r²SCAN run on Ga6NP4As [P3m1, no. 156], external pressure of 7.5 GPa finished: lattice constant a = 3.683 Å, lattice constant c = 18.21 Å, density = 4.899 g/cm³, mean distance to the nearest neighbour = 2.217 Å, shortest distance from Ga to its first shell of neighbours = 1.935 Å, longest distance from Ga to its first shell of neighbours = 2.383 Å
r²SCAN run on Ga4Al2As3Sb3 [P3m1, no. 156], +1.5% (0001) biaxial strain finished: lattice constant a = 4.247 Å, lattice constant c = 20.40 Å, density = 4.811 g/cm³, mean distance to the nearest neighbour = 2.533 Å, shortest distance from Ga to its first shell of neighbours = 2.452 Å, longest distance from Ga to its first shell of neighbours = 2.656 Å
rev-vdW-DF2 run on HfZrV2Se8 [P2/m, no. 10], external pressure of 2 GPa finished: lattice constant a = 6.144 Å, lattice constant b = 3.553 Å, lattice constant c = 11.69 Å, density = 6.527 g/cm³, mean distance to the nearest neighbour = 2.579 Å, shortest distance from Hf to its first shell of neighbours = 2.636 Å
r²SCAN run on Co3Ga2SnGe [C2/c, no. 15], NSP calculation finished: lattice constant a = 5.802 Å, lattice constant b = 11.66 Å, lattice constant c = 5.731 Å, density = 8.697 g/cm³, mean distance to the nearest neighbour = 2.412 Å
r²SCAN run on cupric sulfide (CuS) [C2/m, no. 12] finished: lattice constant a = 6.568 Å, lattice constant b = 3.385 Å, lattice constant c = 6.095 Å, density = 5.098 g/cm³, mean distance to the nearest neighbour = 2.251 Å, β of the conventional cell = 113.2 °; vs experiment: CuS (hexagonal, P63/mmc): density 4.68 g/cm³ (293 K)
r²SCAN run on Ba4CuAgAu2O8 [I4/mmm] finished: lattice constant a = 5.547 Å, lattice constant c = 18.26 Å, density = 7.347 g/cm³, mean distance to the nearest neighbour = 2.156 Å, shortest distance from Au to its first shell of neighbours = 1.974 Å, longest distance from Au to its first shell of neighbours = 1.977 Å
r²SCAN run on Mn5FeC2 [Pmn2_1, no. 31], external pressure of 2 GPa finished: lattice constant a = 6.566 Å, lattice constant b = 4.902 Å, lattice constant c = 4.394 Å, density = 8.326 g/cm³, mean distance to the nearest neighbour = 1.954 Å, shortest distance from C to its first shell of neighbours = 1.929 Å
r²SCAN run on layered perovskite Sr2MoO4 [I4/mmm, no. 139] finished: lattice constant a = 3.898 Å, lattice constant c = 12.96 Å, density = 5.652 g/cm³, mean distance to the nearest neighbour = 2.135 Å, shortest distance from Mo to its first shell of neighbours = 1.949 Å, longest distance from Mo to its first shell of neighbours = 2.114 Å; vs experiment: a = 3.92, c = 12.84 Å (K2MgF4 type)
PBEsol run on BeAg2SiTe3S [P1, no. 1] finished: lattice constant a = 5.929 Å, lattice constant b = 6.091 Å, lattice constant c = 6.849 Å, density = 5.591 g/cm³, mean distance to the nearest neighbour = 2.342 Å
PBEsol run on SrMgCoGa2 [P4/mmm], spins alternating (001) planes finished: lattice constant a = 4.602 Å, lattice constant c = 4.766 Å, density = 5.105 g/cm³, mean distance to the nearest neighbour = 2.508 Å
r²SCAN run on barium indium oxide (Ba2In2O5) [Ima2, no. 46], -1% (001) biaxial strain finished: lattice constant a = 16.54 Å, lattice constant b = 6.085 Å, lattice constant c = 6.040 Å, density = 6.384 g/cm³, mean distance to the nearest neighbour = 2.211 Å, shortest distance from O to its first shell of neighbours = 2.035 Å; vs experiment: Ba2In2O5 (Ima2): a = 16.754, b = 6.105, c = 5.973 Å (diffraction, on the paper's own axes)
r²SCAN run on TaCu5 [P-62m, no. 189], +3% uniaxial deformation along [0001] finished: lattice constant a = 4.462 Å, lattice constant c = 4.476 Å, density = 10.73 g/cm³, mean distance to the nearest neighbour = 2.568 Å, shortest distance from Ta to its first shell of neighbours = 2.576 Å, longest distance from Ta to its first shell of neighbours = 2.697 Å
HSE06+D3 run on InGa7Te3Se5 [P3m1, no. 156] finished: lattice constant a = 3.908 Å, lattice constant c = 33.56 Å, density = 5.165 g/cm³, mean distance to the nearest neighbour = 2.521 Å, shortest distance from Se to its first shell of neighbours = 2.503 Å, longest distance from Se to its first shell of neighbours = 2.508 Å
r2SCAN+D3(BJ) run on C12H12Cl4N2Pd [P-1] finished: lattice constant a = 6.748 Å, lattice constant b = 7.095 Å, density = 2.036 g/cm³, mean distance to the nearest neighbour = 1.296 Å
HSE06 run on Ag2CdSiSe2Te2 [C2, no. 5] finished: lattice constant a = 13.74 Å, lattice constant b = 6.080 Å, lattice constant c = 6.050 Å, density = 5.575 g/cm³, mean distance to the nearest neighbour = 2.497 Å, β of the conventional cell = 115.0 °
PBEsol run on Fe6GaTl [P4/mmm, no. 123], -1.5% (001) biaxial strain finished: lattice constant a = 3.686 Å, lattice constant c = 7.374 Å, density = 10.10 g/cm³, mean distance to the nearest neighbour = 2.546 Å, shortest distance from Tl to its first shell of neighbours = 2.607 Å, longest distance from Tl to its first shell of neighbours = 2.690 Å
r²SCAN run on Sn2Si4C3Ge3 [Pmm2, no. 25], -2% (010) biaxial strain finished: lattice constant a = 3.578 Å, lattice constant b = 11.21 Å, lattice constant c = 5.015 Å, density = 4.983 g/cm³, mean distance to the nearest neighbour = 2.105 Å, shortest distance from Sn to its first shell of neighbours = 2.219 Å
r²SCAN run on Hf2Te [C2/m, no. 12], +2% (001) biaxial strain finished: lattice constant a = 15.55 Å, lattice constant b = 3.827 Å, lattice constant c = 9.953 Å, density = 10.87 g/cm³, mean distance to the nearest neighbour = 2.931 Å, shortest distance from Hf to its first shell of neighbours = 2.894 Å
r2SCAN+D3(BJ) run on TlGaSTe [P3m1, no. 156] finished: lattice constant a = 4.001 Å, lattice constant c = 16.66 Å, density = 6.236 g/cm³, mean distance to the nearest neighbour = 2.603 Å, shortest distance from Tl to its first shell of neighbours = 2.602 Å, longest distance from Tl to its first shell of neighbours = 2.841 Å
r²SCAN run on MgCd2Zn3Te6 [Cm, no. 8] finished: lattice constant a = 14.91 Å, lattice constant b = 4.461 Å, lattice constant c = 12.63 Å, density = 5.307 g/cm³, mean distance to the nearest neighbour = 2.694 Å, β of the conventional cell = 115.6 °
HSE06+D3 run on C6H10Br2HgN2S4 [P-1, no. 2], external pressure of 1.5 GPa finished: lattice constant a = 7.368 Å, lattice constant b = 8.741 Å, lattice constant c = 10.66 Å, density = 3.070 g/cm³, mean distance to the nearest neighbour = 1.344 Å, shortest distance from H to its first shell of neighbours = 1.022 Å; vs experiment: C6H10Br2HgN2S4 (P-1): a = 7.623, b = 8.951, c = 10.914 Å (293 K, X-ray diffraction, on the paper's own axes)
r²SCAN run on Pb2Cd2SnSe5 [P-1, no. 2], external pressure of 2 GPa finished: lattice constant a = 7.234 Å, lattice constant b = 8.302 Å, lattice constant c = 9.340 Å, density = 7.480 g/cm³, mean distance to the nearest neighbour = 2.864 Å, shortest distance from Sn to its first shell of neighbours = 2.890 Å
r²SCAN run on Ba2NiAg3Si2 [P3m1, no. 156], external pressure of 4 GPa finished: lattice constant a = 4.328 Å, lattice constant c = 11.06 Å, density = 6.601 g/cm³, mean distance to the nearest neighbour = 2.688 Å, shortest distance from Ag to its first shell of neighbours = 2.561 Å, longest distance from Ag to its first shell of neighbours = 2.759 Å
r²SCAN run on VW3O8 [Immm], -3.6% uniaxial strain along [001] finished: lattice constant a = 5.775 Å, lattice constant b = 6.791 Å, lattice constant c = 6.609 Å, density = 9.361 g/cm³, mean distance to the nearest neighbour = 1.936 Å, shortest distance from W to its first shell of neighbours = 1.956 Å
r²SCAN run on Ca8Pd6CuAg [Fmm2], -1.5% biaxial strain in the (100) plane finished: lattice constant a = 8.099 Å, lattice constant b = 8.652 Å, lattice constant c = 21.46 Å, density = 4.993 g/cm³, mean distance to the nearest neighbour = 2.829 Å, shortest distance from Cu to its first shell of neighbours = 2.538 Å
r2SCAN+rVV10 run on SiSb4Te7 [P-3m1], -2.4% biaxial strain in the (0001) plane finished: lattice constant a = 4.149 Å, lattice constant c = 24.70 Å, density = 6.350 g/cm³, mean distance to the nearest neighbour = 2.966 Å, shortest distance from Te to its first shell of neighbours = 2.889 Å, longest distance from Te to its first shell of neighbours = 3.169 Å
r²SCAN run on Ti4MoCo [Cmmm, no. 65] finished: lattice constant a = 4.351 Å, lattice constant b = 9.592 Å, lattice constant c = 4.362 Å, density = 6.319 g/cm³, mean distance to the nearest neighbour = 2.627 Å
HSE06+D3 run on Li2TiBr6 [P-31m, no. 162] finished: lattice constant a = 6.546 Å, lattice constant c = 6.340 Å, density = 3.819 g/cm³, mean distance to the nearest neighbour = 2.546 Å
HSE06 run on La6Mn2InGaS14 [P3, no. 143], NSP calculation finished: lattice constant a = 10.11 Å, lattice constant c = 6.156 Å, density = 4.801 g/cm³, mean distance to the nearest neighbour = 2.494 Å
r²SCAN run on In5GaSb5As [P3m1, no. 156], -0.75% (0001) biaxial strain finished: lattice constant a = 4.504 Å, lattice constant c = 22.34 Å, density = 5.616 g/cm³, mean distance to the nearest neighbour = 2.735 Å, shortest distance from As to its first shell of neighbours = 2.645 Å, longest distance from As to its first shell of neighbours = 2.718 Å
PBEsol run on chromium monoxide (CrO) [P4_2/mmc, no. 131], -1.6% (001) biaxial strain finished: lattice constant a = 2.779 Å, lattice constant c = 5.504 Å, density = 5.312 g/cm³, mean distance to the nearest neighbour = 1.956 Å, shortest distance from O to its first shell of neighbours = 1.956 Å, longest distance from O to its first shell of neighbours = 1.956 Å
r²SCAN run on sodium octafluorotantalate (Na3TaF8) [C2/c, no. 15], -1% (100) biaxial strain finished: lattice constant a = 11.49 Å, lattice constant b = 5.262 Å, lattice constant c = 10.95 Å, density = 4.662 g/cm³, mean distance to the nearest neighbour = 2.065 Å, shortest distance from F to its first shell of neighbours = 1.986 Å; vs experiment: Na3TaF8 (C2/c): a = 11.52, b = 5.38, c = 11.21 Å (X-ray diffraction, on the paper's own axes)